{"compound": "orthorhombic SiS2", "space_group": "Ibam", "method": "GW (G₀W₀@PBE)", "theoretical minimum vertical band gap [eV]": 4.872}
{"compound": "C2 Hg1 O6 Zn1", "space_group": "R-3", "method": "HSE06@PBE", "theoretical minimum vertical band gap [eV]": 4.132}
{"compound": "NaInO2", "space_group": "R-3m", "method": "PBE0@PBE", "theoretical minimum vertical band gap [eV]": 2.960, "measured": "NaInO2 (rhombohedral delafossite, R-3m): band gap = 3.9 eV (powder, diffuse reflectance spectroscopy)"}
{"compound": "ScZnAlO4", "space_group": "R3m", "method": "PBE", "theoretical minimum vertical band gap [eV]": 3.309}
{"compound": "Mo1 O9 Te2", "space_group": "Cmmm", "method": "HSE06@PBE", "theoretical minimum vertical band gap [eV]": 2.828}
{"compound": "ordered MoS0.5Se1.5", "system": "two-dimensional (2D) nanosheet, -0.8% in-plane biaxial strain", "method": "GLLB-SC", "theoretical minimum vertical band gap [eV]": 2.138}
{"compound": "GeBiSbTe4", "system": "sheet", "method": "PBEsol", "theoretical minimum vertical band gap [eV]": 0.547}
{"compound": "Al1 In1 O3", "space_group": "Cm", "method": "PBE0@PBE", "theoretical minimum vertical band gap [eV]": 4.258}
{"compound": "half-Heusler lithium zinc phosphide", "system": "+2% (001) biaxial strain, out-of-plane dimension fixed", "method": "HSE06@PBE", "theoretical minimum vertical band gap [eV]": 2.095}
{"compound": "trigonal elemental selenium", "space_group": "P3_221", "system": "(10-10) biaxial strain, ε = -2.4%", "method": "vdW-DF-cx", "theoretical minimum vertical band gap [eV]": 0.605, "measured": "unstrained Se (P3221): smallest direct gap = 1.95 eV (at an unstated temperature)"}
{"compound": "Al2 Lu1 O6 Y1", "space_group": "I-42m", "method": "AM05", "theoretical minimum vertical band gap [eV]": 3.781}
{"compound": "6H-carborundum", "space_group": "P6_3mc", "method": "GW (G₀W₀@PBE)", "theoretical minimum vertical band gap [eV]": 4.065, "measured": "SiC (3C, F-43m): smallest direct gap = 6.0 eV (298 K)"}